Simulation summary

crystal	space group	system	functional	remark	result	experiment
Hf$_{2}$MoSi$_{2}$	C2/m, no. 12	-	PET-OMat-S (machine-learned potential)	-	energy of formation -0.6 eV per atom	-
PdPt5	C2/m	-2.25% uniaxial strain along [010]	EAM (force field)	-	energy relative to the unstrained cell 5.096 meV/atom; uniaxial stress, positive in tension -4.962 GPa	-
Ca$_{8}$Rh	Fm$\bar{3}$m, no. 225	-	LDA	-	bulk modulus 25 GPa	-
Fe$_{7}$Pd$_{9}$	I4/mmm, no. 139	+0.5% biaxial strain parallel to (110)	SevenNet-l3i5 (machine-learned potential)	not the ground state; doubtful: it relaxed to a cell whose proportions differ from the given one's by over 8%	volume 14 Å³ per atom	-
La$_{3}$Hg$_{3}$Sb$_{4}$	I$\bar{4}$3d, no. 220	-	r²SCAN+D4	-	density of states within about 0.4 eV of the Fermi level 0.525 states/eV per atom	-
PbCuF$_{4}$	C2/m, no. 12	-	optPBE-vdW	doubtful	mean electron mass 2.13 electron masses	-
BeCdHgS$_{3}$	P3m1, no. 156	-	r²SCAN	-	energy of formation -0.6 eV per atom	-
γ-CuTi-type TiAg	-	-1.6% axial strain in the [110] direction	PET-OMAD-S (machine-learned potential)	-	energy relative to the unstrained cell 0.267 meV/atom; uniaxial stress, positive in tension -0.318 GPa	-
Ti$_{2}$NbAl$_{5}$	I4/mmm, no. 139	-	HSE06	-	computed band gap 0.0 eV	-
Rb2Li2ZrSe4	C222	-	r²SCAN	without LO-TO splitting	top optical phonon 417 cm⁻¹	-
PtNi$_{7}$	P$\bar{6}$m2, no. 187	fixed CoNi$_{7}$ cell	LDA	-	net moment 0.6 μB per atom	-
Sc2O3	P63/mmc	on the lattice of Ga2O3	HSE06	-	computed band gap 5.0 eV	unstrained Sc2O3 (Ia-3): band gap = 5.9 eV (single crystal)
Ga$_{6}$Al$_{2}$Se$_{5}$S$_{3}$	P3m1, no. 156	-	PET-MAD-S 1.6+D3(BJ) (machine-learned potential)	-	energy of formation -0.8 eV per atom	-
LuAgSSe	C2/m, no. 12	-	AM05	-	hole mass (harmonic mean over directions) 0.345 m_e	-
AuAlSnSe$_{4}$	P1, no. 1	-	HSE06	doubtful: it includes the strain energy of another functional's geometry	energy relative to the I-4 order 59.94 meV/atom	-
Ta2ReS2Se4	P3m1	-	LDA	-	density of states within about 0.2 eV of the Fermi level 0.703 states/eV per atom	-
CsRbNaYCl6	F-43m	-	HSE06	-	computed smallest direct gap 6.515 eV	-
beta-FeB	Pnma	-	PBEsol	-	bulk modulus 317 GPa	bulk modulus = 248 GPa (powder, X-ray diffraction in a diamond anvil cell to 24 GPa)
SrMoFeP$_{2}$	I$\bar{4}$m2, no. 119	parallel spin configuration	r²SCAN	-	net moment 0.5 μB per atom	-
GaAl$_{4}$BP$_{6}$	Cm, no. 8	+2% axial strain in the [010] direction	PBEsol	-	mean electron mass 0.39 electron masses	-
FeCoNi2	I4/mmm	-	PBEsol	-	lowest optical phonon at the zone centre (negative if imaginary) 204.0 cm⁻¹	-
NbIr$_{2}$Co	P4/mmm, no. 123	-	PBEsol+SOC	-	computed band gap 0.0 eV	-
perovskite lanthanum lutetium oxide	-	-1.2% biaxial strain parallel to (100)	r²SCAN	-	mean electron mass 2.07 electron masses	-
NaBrF$_{2}$	R$\bar{3}$m, no. 166	-2.4% biaxial strain parallel to (0001)	WC	-	energy relative to the unstrained cell 2.607 meV/atom; mean in-plane stress, positive in tension -0.973 GPa	-